{"formula": "tetragonal BaRaSe2", "sg": "P4/mmm", "case": "periodic 1/1 multilayer", "xc": "PET-MAD-S 1.6+D3(BJ) (machine-learned potential)", "formation energy [eV/atom]": -2.32}
{"formula": "rhombohedral Hf2Mn3Ga", "sg": "R-3m", "case": "under biaxial strain of +1% in the (0001) plane, other dimensions fixed", "xc": "r2SCAN meta-GGA", "lowest optical phonon at the zone centre (negative if imaginary) [cm⁻¹]": 102.2}
{"formula": "orthorhombic La2AuAg3", "sg": "Pmm2", "xc": "vdW-DF-cx", "formation energy [eV/atom]": -0.37}
{"formula": "monoclinic Zn5NiO6", "sg": "C2/m", "case": "[100]–[010] shear strain: +1.5%", "xc": "HSE06 hybrid DFT", "largest spin moment on one atom [μB]": 1.733, "energy relative to the unstrained cell [meV/atom]": 0.575, "shear stress [GPa]": 1.273}
{"formula": "trigonal Ga3N2As", "sg": "P3m1", "case": "ε_biax = +2% in the (10-10) plane", "xc": "HSE06 hybrid DFT", "density of states within about 0.4 eV of the Fermi level [states/eV per atom]": 0.069, "mean in-plane stress, positive in tension [GPa]": 5.003}
{"formula": "W4S6TeSe", "sg": "Cm", "xc": "vdW-DF-C09", "volume [Å³/atom]": 19.0}
{"formula": "hexagonal BaZnOS", "sg": "P63mc", "xc": "AK13", "mean electronic relative permittivity": 4.114, "long-wavelength refractive index (mean over directions)": 2.028, "birefringence (extraordinary less ordinary index)": -0.183}
{"formula": "orthorhombic BeCd4Se3Te2", "sg": "Imm2", "xc": "HSE06 hybrid DFT", "mean electron effective mass [m_e]": 0.13}
{"formula": "monoclinic SnSSe", "sg": "Cc", "xc": "r2SCAN meta-GGA", "density [g/cm³]": 4.128, "mean distance to the nearest neighbour [Å]": 2.458, "lattice constant c [Å]": 6.544, "β of the conventional cell [°]": 128.9, "mean distance from the Sn site to its 4 nearest neighbours [Å]": 2.480}
{"formula": "Hf2SnN MAX phase", "sg": "P63/mmc", "xc": "DFT (PBEsol)", "phonon-limited resistivity at 300 K [μΩ cm]": 15.2}
{"formula": "tetragonal HfZrInAl", "sg": "P4mm", "case": "lattice fixed to that of HfTiInAl", "xc": "DFT (PBEsol)", "resistivity from phonons at 300 K (in the basal plane) [μΩ cm]": 13.58, "resistivity from phonons at 300 K (along c) [μΩ cm]": 54.88, "electron-phonon coupling constant λ": 0.401, "electrons' mean free path at 300 K [nm]": 6.514}
{"formula": "cubic CaPdF6", "sg": "Fm-3m", "xc": "HSE06 hybrid DFT", "volume [Å³/atom]": 17.8, "lab value": "CaPdF6 (R-3): volume = 14.18 Å³/atom (diffraction)"}
{"formula": "monoclinic ordered GaAs0.2Sb0.8", "sg": "Cm", "xc": "HSE06 hybrid DFT", "calculated band gap [eV]": 0.68, "lab value": "GaAs0.2Sb0.8 (alloy, F-43m): band gap = 0.68 eV (polycrystal, 300 K, optical)"}
{"formula": "ZrTiZn", "sg": "I4mm", "case": "on the lattice of ZrTiAg", "xc": "PET-OMat-S (machine-learned potential)", "lowest optical phonon at the zone centre (negative if imaginary) [cm⁻¹]": 134.6}
{"formula": "Ti3Zn2Ga", "sg": "P4/mmm", "case": "+0.75% biaxial strain in the (001) plane", "xc": "HISS", "calculated band gap [eV]": 0.00}
{"formula": "tetragonal YInO2S", "sg": "P4mm", "xc": "DFT (PBEsol)", "bulk modulus [GPa]": 96}
{"formula": "rhombohedral LuInB2O6", "sg": "R-3", "case": "lattice fixed to that of LuGaB2O6", "xc": "HSE06+BSE", "remark": "doubtful", "binding energy of the lowest direct exciton [eV]": 1.587, "energy of the lowest bright exciton [eV]": 5.640, "refractive index at 589 nm with excitons": 1.907}
{"formula": "Fe3SnAl2", "sg": "P4/mmm", "case": "on the lattice of Fe3GaAl2", "xc": "PBEsol+SOC", "net magnetic moment [μB/atom]": 0.18}
{"formula": "tetragonal ordered PbS0.6Te0.4", "sg": "I-4m2", "xc": "r2SCAN meta-GGA", "density [g/cm³]": 6.390, "mean distance to the nearest neighbour [Å]": 2.938, "lattice constant a [Å]": 5.353, "lattice constant c [Å]": 25.17, "mean distance from the Pb site to its 4 nearest neighbours [Å]": 2.972}
{"formula": "trigonal CoPdAg2In", "sg": "P3m1", "case": "under biaxial strain of +2.4% in the (0001) plane, other dimensions fixed", "xc": "DFT-LDA", "density of states within about 0.2 eV of the Fermi level [states/eV per atom]": 1.387, "spin polarisation near the Fermi level [%]": -72.60, "largest spin moment on one atom [μB]": 1.762}
{"formula": "ZrSSe", "sg": "P21/m", "case": "+1.5% biaxial strain in the (100) plane, other dimensions held", "xc": "r2SCAN+D3(BJ)", "remark": "without LO-TO splitting", "highest zone-center phonon frequency [cm-1]": 309}
{"formula": "A15 Cr3Ge", "xc": "SG4", "remark": "without LO-TO splitting", "highest zone-center phonon frequency [cm-1]": 331}
{"formula": "InGeS", "sg": "R-3m", "xc": "DFT-LDA", "formation energy [eV/atom]": -0.39}
{"formula": "CsMg4As3", "sg": "P4/mmm", "xc": "rSCAN", "volume [Å³/atom]": 27.0}